First-principles data

| Formula | Symmetry | Case | Theory | Remark | Result | experimental value |
|---|---|---|---|---|---|---|
| BiTaSe4 | Cmmm | - | DFT-PBEsol | - | lattice constant a 9.265 Å; lattice constant b 9.358 Å; lattice constant c 3.807 Å; density 7.101 g/cm³; mean distance to the nearest neighbour 2.598 Å | - |
| HgRuP₂ | R3m, no. 160 | under 6 GPa pressure | DFT-r2SCAN | - | lattice constant a 3.773 Å; lattice constant c 19.08 Å; density 7.701 g/cm³; mean distance to the nearest neighbour 2.260 Å; shortest distance from Hg to its first shell of neighbours 2.457 Å; longest distance from Hg to its first shell of neighbours 2.519 Å | - |
| Si₅C₃Ge₂ | Cm, no. 8 | uniaxial strain ε = +1.2% along [001] | DFT-PBEsol | - | lattice constant a 12.01 Å; lattice constant b 3.153 Å; lattice constant c 8.752 Å; density 3.845 g/cm³; mean distance to the nearest neighbour 2.006 Å; shortest distance from C to its first shell of neighbours 1.875 Å | - |
| HgZn₇SeTe₇ | Pm, no. 6 | uniaxial strain ε = +1% along [001] | DFT-r2SCAN | - | lattice constant a 7.462 Å; lattice constant b 4.304 Å; lattice constant c 14.34 Å; density 5.877 g/cm³; mean distance to the nearest neighbour 2.624 Å; shortest distance from Te to its first shell of neighbours 2.627 Å | - |
| W2MoCrN4 | P-3m1 | +0.75% uniaxial strain along [11-20] | DFT-PBEsol | doubtful | lattice constant a 2.821 Å; lattice constant c 11.01 Å; density 12.46 g/cm³; mean distance to the nearest neighbour 2.116 Å; shortest distance from Cr to its first shell of neighbours 2.080 Å; longest distance from Cr to its first shell of neighbours 2.085 Å | - |
| Mg₂Zn₃S₄Se | R3m, no. 160 | - | DFT-PBEsol | - | lattice constant a 3.911 Å; lattice constant c 47.95 Å; density 3.544 g/cm³; mean distance to the nearest neighbour 2.354 Å | - |
| NiBrI | R3m, no. 160 | +1.5% isotropic strain within the (0001) plane | PBE+D3(BJ) | - | lattice constant a 3.840 Å; lattice constant c 18.11 Å; density 5.720 g/cm³; mean distance to the nearest neighbour 2.627 Å; shortest distance from I to its first shell of neighbours 2.678 Å; longest distance from I to its first shell of neighbours 2.678 Å | - |
| KYTi2O6 | P4/mmm | - | DFT-PBEsol | - | lattice constant a 3.854 Å; lattice constant c 7.694 Å; density 4.645 g/cm³; mean distance to the nearest neighbour 2.073 Å | - |
| TaNbAl6 | C2/m | - | DFT-PBEsol | - | lattice constant a 9.353 Å; lattice constant b 3.827 Å; lattice constant c 7.653 Å; density 5.790 g/cm³; mean distance to the nearest neighbour 2.704 Å; β of the conventional cell 114.2 ° | - |
| Mg₂Br₃I | P3m1, no. 156 | under 1 GPa pressure | PBE+D3(BJ) | - | lattice constant a 3.867 Å; lattice constant c 12.42 Å; density 4.286 g/cm³; mean distance to the nearest neighbour 2.704 Å; shortest distance from Mg to its first shell of neighbours 2.674 Å; longest distance from Mg to its first shell of neighbours 2.843 Å | - |
| SrCu₂O₃ | Cmmm, no. 65 | - | DFT-r2SCAN | - | lattice constant a 3.932 Å; lattice constant b 11.51 Å; lattice constant c 3.514 Å; density 5.484 g/cm³; mean distance to the nearest neighbour 2.019 Å; shortest distance from Sr to its first shell of neighbours 2.633 Å | a = 3.931, b = 11.563, c = 3.493 Å (powder, diffraction, on the paper's own axes) |
| Ta₃NbO₁₀ | Pm, no. 6 | - | DFT-PBEsol | - | lattice constant a 3.888 Å; lattice constant b 3.834 Å; lattice constant c 12.97 Å; density 6.836 g/cm³; mean distance to the nearest neighbour 1.893 Å; β of the conventional cell 90.06 ° | - |
| Ca₂FeSbO₆ | P2₁/m, no. 11 | +3% isotropic strain within the (100) plane | DFT-PBE | not the ground state | lattice constant a 5.374 Å; lattice constant b 8.001 Å; lattice constant c 5.837 Å; density 4.681 g/cm³; mean distance to the nearest neighbour 2.094 Å; shortest distance from Sb to its first shell of neighbours 1.997 Å | - |
| InVP2Cl2 | Pm | +1% biaxial strain in the (100) plane | rev-vdW-DF2 | - | lattice constant a 4.439 Å; lattice constant b 3.440 Å; lattice constant c 8.299 Å; density 3.915 g/cm³; mean distance to the nearest neighbour 2.448 Å; shortest distance from Cl to its first shell of neighbours 2.347 Å | - |
| Ti3Nb3Al2C4 | P-3m1 | +1% biaxial strain in the (0001) plane | DFT-PBEsol | - | lattice constant a 3.114 Å; lattice constant c 18.51 Å; density 5.601 g/cm³; mean distance to the nearest neighbour 2.254 Å; shortest distance from Ti to its first shell of neighbours 2.085 Å; longest distance from Ti to its first shell of neighbours 2.191 Å | - |
| GdFe₂Ga₉ | P6/mmm, no. 191 | - | PBE+U | - | lattice constant a 8.035 Å; lattice constant c 3.678 Å | - |